Simulation summary

- CdTe, (10-10) film, about 12 Å thick, with Se for the outermost Te: HSE06@PBE theoretical minimum direct band gap 1.865 eV
- rutile zinc(II) fluoride: LDA theoretical minimum direct band gap 3.882 eV; vs expt.: band gap 7.0 eV
- MoSTe (space group P3m1), nanosheet, 2-layer-thick film: LDA (remark: doubtful: the gap is so narrow that the bands may be crossed or inverted) theoretical minimum direct band gap 0.532 eV
- SnSi5 (space group P3m1): HSEsol theoretical minimum direct band gap 1.028 eV
- BaAgAs (11-20) surface (space group P6_3/mmc), 4.5 Å slab: r2SCAN theoretical minimum direct band gap 1.009 eV
- chalcopyrite AgInS2 (space group I-42d), (110) surface, 8.2 Å film: PBE theoretical minimum direct band gap 1.272 eV; vs expt.: bulk AgInS2 (tetragonal chalcopyrite, I-42d): band gap 1.87 eV
- Li3AgCl3Br (space group I4mm), (100) surface, 10.3 Å film: HSE06@PBE theoretical minimum direct band gap 4.911 eV
- Pb2SSe (space group Pmn21), (100) surface, 6.4 Å film: LDA theoretical minimum direct band gap 0.990 eV; vs expt.: bulk PbS0.5Se0.5 (alloy, Fm-3m): band gap 0.33 eV (300 K)
- Sn2GeSeTe2 (11-20) surface (space group P3m1), 6.5 Å slab: PBEsol theoretical minimum direct band gap 0.823 eV
- MgHgSeTe (11-20) surface (space group R3m), 6.7 Å slab: PBE theoretical minimum direct band gap 1.671 eV
- Ga3P2As (100) surface (space group I-4m2), 3.9 Å slab: PBEsol theoretical minimum direct band gap 1.677 eV
- niningerite (magnesium monosulfide): HSE06@PBE theoretical minimum direct band gap 4.954 eV